orthorhombic HfW2TiSi8 (hafnium tungsten titanium silicide) (No. 38) was studied in PBEsol+SOC, where its density of states within about 0.4 eV of the Fermi energy equals 0.416 states/eV per atom.
Within r²SCAN, Sc4Se3Te3 (Pm) is found to have a density of states within about 0.4 eV of the Fermi energy of 0.075 states/eV per atom.
Within LDA, cubic Ti2Si (titanium silicide) (No. 227) is found to have a density of states within about 0.4 eV of the Fermi energy of 0.846 states/eV per atom.
monoclinic Sn3Si5 (tin silicide) (No. 6) was studied in WC, where its density of states within about 0.4 eV of the Fermi energy equals 0.175 states/eV per atom.
tetragonal Pb3ZrNb2O9 (lead zirconium niobium oxide) (No. 123) (+1% biaxial strain parallel to (001)) was studied in LAK, where its density of states within about 0.4 eV of the Fermi energy equals 0.300 states/eV per atom.
Within PBE, orthorhombic Fe5CoB6 (iron cobalt boride) (No. 38) (+3.6% biaxial strain parallel to (100)) is found to have a density of states within about 0.4 eV of the Fermi energy of 0.732 states/eV per atom, a spin polarisation of the electronic states near the Fermi level of -41.56 %, a largest atomic spin magnetic moment of 1.670 μB and an average in-plane stress (σxx + σyy)/2 (tensile > 0) of 11.93 GPa.
orthorhombic Mo-Co-Ni compound MoCoNi2 (No. 47) (in the MnCoNi2 lattice) was studied in PBEsol, where its density of states within about 0.4 eV of the Fermi energy equals 1.245 states/eV per atom and its largest atomic spin magnetic moment equals 0.760 μB.
Within PBEsol, Ge5C7 (Cm) is found to have a density of states within about 0.4 eV of the Fermi energy of 0.105 states/eV per atom.
orthorhombic NbWMo2S8 (niobium tungsten molybdenum sulfide) (No. 25) (-3% biaxial strain parallel to (010)) was studied in PBE+D3(BJ), where its density of states within about 0.4 eV of the Fermi energy equals 0.245 states/eV per atom, its energy relative to the unstrained structure equals 28.97 meV atom⁻¹ and its average in-plane stress (σxx + σyy)/2 (tensile > 0) equals -9.240 GPa.
Within PW91, hexagonal Ti-In-Tl-Sn compound Ti12In2TlSn (No. 187) (+2.25% uniaxial deformation along [0001], cell otherwise fixed) is found to have a density of states within about 0.4 eV of the Fermi energy of 1.252 states/eV per atom.
monoclinic Ge3Si5C4 (No. 6) (pressurized to 15 GPa) was studied in GFN1-xTB (tight binding) (remark: doubtful: it relaxed to a cell whose proportions differ from the given one's by over 8%), where its density of states within about 0.4 eV of the Fermi energy equals 0.215 states/eV per atom.
Within LDA, monoclinic W3MoTe8 (tungsten molybdenum telluride) (No. 6) (pressurized to 2 GPa) is found to have a density of states within about 0.4 eV of the Fermi energy of 0.322 states/eV per atom.
trigonal Ga2B4N3P3 (No. 156) (in the Al2B4N3P3 lattice) was studied in rev-vdW-DF2 (remark: doubtful: a control may not isolate what it is meant to, or may not be quite as described), where its density of states within about 0.4 eV of the Fermi energy equals 0.206 states/eV per atom.
monoclinic WMoN2 (tungsten molybdenum nitride) (No. 9) (+1% biaxial strain parallel to (010)) was studied in TPSS, where its density of states within about 0.4 eV of the Fermi energy equals 0.353 states/eV per atom.
WMo3O8 (Cmmm) was studied in PBE, where its density of states within about 0.4 eV of the Fermi energy equals 0.312 states/eV per atom.
tetragonal Cu-Fe-Co-Ni compound CuFe2Co2Ni7 (No. 115) was studied in PBE, where its density of states within about 0.4 eV of the Fermi energy equals 0.960 states/eV per atom, its spin polarisation of the electronic states near the Fermi level equals -55.20 % and its largest atomic spin magnetic moment equals 2.639 μB.
trigonal Sn3Si3C4Ge2 (No. 156) (uniaxial strain ε = -3% along [1-100]) was studied in LDA, where its density of states within about 0.4 eV of the Fermi energy equals 0.141 states/eV per atom.
hexagonal V2WC3 (vanadium tungsten carbide) (No. 190) was studied in PBEsol, where its density of states within about 0.4 eV of the Fermi energy equals 0.756 states/eV per atom.
orthorhombic Cu6STe5 (No. 25) (+0.5% biaxial strain parallel to (001)) was studied in PBE+D3(BJ), where its density of states within about 0.4 eV of the Fermi energy equals 0.494 states/eV per atom, its energy relative to the unstrained structure equals 0.227 meV atom⁻¹ and its average in-plane stress (σxx + σyy)/2 (tensile > 0) equals 0.354 GPa.
Within LDA, orthorhombic VMn3O8 (vanadium manganese oxide) (No. 47) (+1.5% biaxial strain parallel to (010)) is found to have a density of states within about 0.4 eV of the Fermi energy of 0.353 states/eV per atom, a spin polarisation of the electronic states near the Fermi level of 8.85 % and a largest atomic spin magnetic moment of 2.551 μB.
trigonal Co-Ag-Al compound CoAg2Al (No. 156) (moments aligned ferromagnetically) was studied in r²SCAN, where its density of states within about 0.4 eV of the Fermi energy equals 0.446 states/eV per atom, its spin polarisation of the electronic states near the Fermi level equals -31.40 % and its largest atomic spin magnetic moment equals 1.636 μB.
orthorhombic W2MoReS8 (tungsten molybdenum rhenium sulfide) (No. 25) (+1.5% uniaxial deformation along [100], cell otherwise fixed) was studied in r²SCAN, where its density of states within about 0.4 eV of the Fermi energy equals 0.228 states/eV per atom.
D03 Fe3Ga (AFM stacking of FM (110) layers) was studied in TPSS, where its density of states within about 0.4 eV of the Fermi energy equals 0.990 states/eV per atom and its largest atomic spin magnetic moment equals 2.209 μB. As measured, Fe3Ga (Fm-3m) has an ordered moment of 2.5 μB (for Fe).
Within PBE, hexagonal MnPtGe (manganese platinum germanide) (No. 194) (AFM stacking of FM (10-10) layers) is found to have a density of states within about 0.4 eV of the Fermi energy of 0.564 states/eV per atom, a largest atomic spin magnetic moment of 3.537 μB and an energy relative to the FM-initialized state of 13.73 meV per Mn atom.
Ti10Ge5Si (Amm2) (+3% biaxial strain in the (100) plane) was studied in PBEsol, where its density of states within about 0.4 eV of the Fermi energy equals 0.734 states/eV per atom, its energy relative to the unstrained structure equals 29.93 meV atom⁻¹ and its average in-plane stress (σxx + σyy)/2 (tensile > 0) equals 9.857 GPa.
monoclinic Ag-Cu-Sn compound Ag2CuSn (No. 6) was studied in PBEsol, where its density of states within about 0.4 eV of the Fermi energy equals 0.260 states/eV per atom.
IrCoCu4Al6 (P2/m) was studied in PBE, where its density of states within about 0.4 eV of the Fermi energy equals 0.351 states/eV per atom.
Within rSCAN, orthorhombic Fe-Co-Pt compound Fe6Co5Pt (No. 47) is found to have a density of states within about 0.4 eV of the Fermi energy of 0.631 states/eV per atom, a spin polarisation of the electronic states near the Fermi level of -59.45 % and a largest atomic spin magnetic moment of 3.044 μB.
Si3C (P3m1) was studied in GFN1-xTB (tight binding), where its density of states within about 0.4 eV of the Fermi energy equals 0.113 states/eV per atom.
orthorhombic ReNiP (rhenium nickel phosphide) (No. 62) was studied in LDA, where its density of states within about 0.4 eV of the Fermi energy equals 0.543 states/eV per atom.
Within PBE+rVV10L, orthorhombic HfZrTi2Se8 (hafnium zirconium titanium selenide) (No. 25) (remark: doubtful: the average over energy may be far from the value at the Fermi level itself, and can even change the other way) is found to have a density of states within about 0.4 eV of the Fermi energy of 0.340 states/eV per atom.
Within LDA, monoclinic Zr2TiSnTe8 (zirconium titanium tin telluride) (No. 10) (uniaxial strain ε = +3% along [100]) is found to have a density of states within about 0.4 eV of the Fermi energy of 0.445 states/eV per atom, an energy relative to the unstrained structure of 2.471 meV atom⁻¹ and a longitudinal stress in uniaxial tension (+) or compression (−) of 0.957 GPa.